Simulation summary

HSE06 gives the cobalt germanide CoGe4 (Ccce) a transverse speed of sound in a polycrystal of 3.227 km/s and an elastic Debye temperature of 419.6 K.

PBEsol gives Zr3VP4 (P3m1) a volume of 16.9 Å³/atom.

PBEsol gives Sc3Se2O2 (C2/m) a lowest optical phonon at the zone centre (negative if imaginary) of 92.09 cm⁻¹.

PET-MAD-S 1.6 (machine-learned potential) gives ScCdSn intermetallic (Cmcm) a highest zone-centre vibration of the computed cell of 233.2 cm⁻¹.

r2SCAN predicts that cadmium(II) oxide (CdO) (Fm-3m) (biaxially strained by +1.6% in the (001) plane, cell otherwise fixed) has a mean distance to the nearest neighbour of 2.353 Å, a shortest distance from O to its first shell of neighbours of 2.353 Å and a longest distance from O to its first shell of neighbours of 2.391 Å.

HSE12s gives the sodium thallium telluride NaTlTe2 (P-4m2) a calculated smallest direct gap of 0.705 eV.

EAM (force field) gives PtAl6 intermetallic (C2/m) a bulk modulus of 99 GPa.

r2SCAN gives NdRh2Pt3 intermetallic (Cmmm) a calculated band gap of 0.00 eV.

PBEsol gives SrAgIn (Imm2) (remark: without LO-TO splitting) a highest zone-center phonon frequency of 139 cm-1.

PBEsol predicts that In4PAs3 (I-42m) has a formation energy of -0.20 eV/atom.

PBEsol+DMFT predicts that the titanium rhodium nickel boride Ti2Rh4Ni2B (I4/mmm) has a largest lasting moment of a d shell in the paramagnet of 0.133 μB, a largest instantaneous moment of a d shell of 1.554 μB and a mass enhancement of the quasiparticles of 1.343.

HSE06+D3(BJ) gives 1T-tantalum(IV) sulfide a density of states within about 0.2 eV of the Fermi level of 0.381 states/eV per atom and a mean Fermi velocity of 6.771 10⁵ m/s.

r²SCAN+rVV10 predicts that the hafnium scandium gallium antimonide HfSc3Ga4Sb4 (I4mm) has a volume of 21.6 Å³/atom.

PBEsol predicts that the silver scandium selenide AgScSe2 (I-42d) has a volume of 26.6 Å³/atom.

PET-OMAD-S+D3(BJ) (machine-learned potential) gives Ba6ZrSe6S2 (I4/mmm) a formation energy of -1.92 eV/atom.

PET-OMAD-S (machine-learned potential) predicts that Pt2AgAu5 intermetallic (I4/mmm) (uniaxially strained by -3% along [110], zero transverse strain) (remark: without LO-TO splitting) has a highest zone-center phonon frequency of 193 cm-1.

r²SCAN+rVV10 predicts that CrRh4 intermetallic (I4/m) ([100] axis strained uniaxially by -1%) has a net magnetic moment of 0.35 μB/atom.

LDA predicts that MgZr3As (Pm-3m) has a bulk modulus of 97 GPa.

mBEEF predicts that Mo2GaC (P-6m2) has a calculated band gap of 0.00 eV. Measurements on Mo2GaC (MAX phase, P63/mmc) find a band gap of 0 eV (a metal, no gap).

r2SCAN predicts that the strontium titanium tin oxide Sr3Ti2SnO9 (P-3m1) has a static dielectric constant of 91.1.

PBEsol predicts that CuAl2-type Ta2Ni (under biaxial strain of +1.5% in the (001) plane) (remark: without LO-TO splitting) has a highest zone-center phonon frequency of 356 cm-1.

r²SCAN+D3(BJ) gives ethanedioic acid (C2H2O4) (P2_1/c) (at a pressure of 4 GPa) (remark: doubtful) a shortest distance from O to its first shell of neighbours of 1.019 Å and a change in volume of -12.45 %.

PBEsol gives Ca2Zn2AsS2Cl (Imm2) (remark: without LO-TO splitting) a highest zone-center phonon frequency of 421 cm-1.

PBEsol gives the strontium tin sulfide SrSn3S4 (R-3m) a shear modulus (Hill average) of 31.89 GPa, a Young's modulus (Hill average) of 81.11 GPa, an elastic constant C11 of 98.53 GPa, an elastic constant C12 of 32.06 GPa, an elastic constant C13 of 46.22 GPa and an elastic constant C33 of 86.37 GPa.

GAM gives potassium hexachloroniobate(V) (KNbCl6) (R-3) (at a pressure of 8 GPa) a volume of 21.8 Å³/atom.

rVV10 gives the calcium tin bromide CaSnBr4 (C2/m) a formation energy of -1.70 eV/atom.

EAM (force field) predicts that CoCuAg8 intermetallic (Cmmm) (remark: not the ground state) has a shear modulus (Hill average) of 35.88 GPa, a Young's modulus (Hill average) of 97.29 GPa, a Poisson's ratio (Hill average) of 0.356, a longitudinal speed of sound in a polycrystal of 3.971 km/s, a transverse speed of sound in a polycrystal of 1.879 km/s and an elastic Debye temperature of 249.3 K.

SevenNet-l3i5 (machine-learned potential) predicts that LaPd2Ag3 intermetallic (P6/mmm) has a bulk modulus of 95 GPa.

r2SCAN predicts that BaFe2PAs (I4mm) ([100] axis strained uniaxially by +0.75%) has a lowest optical phonon at the zone centre (negative if imaginary) of 95.30 cm⁻¹.

PET-MAD-S 1.6 (machine-learned potential) predicts that Al3As2Sb (Imm2) has a formation energy of -0.47 eV/atom.

BLYP gives the cadmium indium aluminum selenide CdInAlSe4 (I-4) (remark: doubtful) a hole mass (harmonic mean over directions) of 1.404 m_e.

PBEsol gives CsCl-type NiMn ([001] axis strained uniaxially by +1.5%) a volume of 11.8 Å³/atom. In the lab, unstrained NiMn (Pm-3m) shows a volume of 13.23 Å³/atom (diffraction).